Simulation summary

We ran LAK on Ag2MoI4O14 (C2/c) (on the r2SCAN structure) and found that its calculated smallest direct gap is 2.28 eV. When tetragonal GdRh2Si2 (I4/mmm, tetragonal) is calculated with vdW-DF-cx, the spin moment at the Gd site is 7.00 μ_B. When ottemannite Sn2S3 is calculated with optB88-vdW, the volume is 24.2 Å³ per atom. As measured, it has a volume of 23.34 Å³/atom (diffraction). When anti-NiAs-type CrH is calculated with optB86b-vdW, the E_f is -0.02 eV/atom. In experiments on CrH (P63/mmc), the formation enthalpy is -6 kJ/mol (298 to 423 K). When rock-salt BaS (Fm-3m) is calculated with vdW-DF3-opt2, the elastic stiffness coefficient c33 is 106 GPa, the elastic stiffness coefficient c44 is 17.9 GPa and the elastic stiffness coefficient c66 is 17.9 GPa. When monoclinic CoPS3 (C2/m, monoclinic) is calculated with GGA-PBE (remark: in its own antiferromagnetic order), the net magnetization is 0.00 Bohr magnetons per atom. We ran HSE on orthorhombic LiMnPO4 (Pnma, orthorhombic) (r2SCAN-optimized structure) (remark: on the structure from r²SCAN) and found that its clamped-ion dielectric permittivity ε(∞) is 2.80. When smithsonite (ZnCO3) (R-3c, rhombohedral) is calculated with vdW-DF2, the volume is 10.2 Å³ per atom. As measured, ZnCO3 (R-3c) has a volume of 9.39 Å³/atom (diffraction).